Simulation summary

compound; symmetry; system; experiment; method; remark; calculated band gap [eV]
Ta₂Mo₂O₁₁; R3̄m; -; -; HSE06; -; 3.99
In₂NAs; P3m1; (112̄0) slab, slab thickness = 7.7 Å; -; PBEsol; -; 0.39
vacancy-ordered double perovskite cesium hexabromostannate(IV); Fm3̄m; -; -; RPBE; -; 1.48
NbGe₂ (niobium digermanide); I4/mmm; (001) slab, slab thickness = 17.0 Å; bulk NbGe2 (CrSi2 type, P6222): band gap 0 eV (metallic, no gap); PBEsol; -; 0.00
Hg₂STe; R3m; (112̄0) slab, slab thickness = 8.8 Å; -; PBE; -; 0.71
BAs (boron monoarsenide); P6₃/mmc; two-dimensional structure, 4-layer slab; bulk BAs (zincblende, F-43m): band gap 1.82 eV; rev-vdW-DF2; doubtful: the gap is so narrow that the bands may be crossed or inverted; 0.04
Hg2Zn3S3Se2; Cm; -; -; PBE0; -; 1.52
HfPt2SSe5; Cm; -; -; HSE06@PBE; -; 0.54
2H epsilon-gallium monoselenide; -; two-dimensional structure, 2-layer slab; GaSe (single tetralayer (Se-Ga-Ga-Se), P-6m2): optical gap 3.3 eV (monolayer, cathodoluminescence); HSE06@PBE; -; 2.20
TiO₂ (titanium(IV) oxide); P3₂21; (101̄1) slab, slab thickness = 7.8 Å; bulk TiO2 (phase not stated): band gap 3.0 eV (bulk); HSE06; -; 5.07
Ta₂W; Fmmm; (100) slab, slab thickness = 9.7 Å; -; PBE; -; 0.00
WMoSi₄; C2/m; -; -; WC; -; 0.00
HfWC; P3m1; (112̄0) slab, slab thickness = 6.2 Å; -; r2SCAN; -; 0.00
TaPtS4; -; sheet; -; WC; -; 0.00
Mg₂Cr₂P₂BrCl; Cmm2; -; -; PBEsol; -; 0.00
CrSBr (chromium thiobromide); Pmmn; two-dimensional structure, 2-layer slab; CrSBr (Pmmn): optical gap 1.33 eV (film, 1 layer, 4 K, micro-photoluminescence); LDA; -; 0.20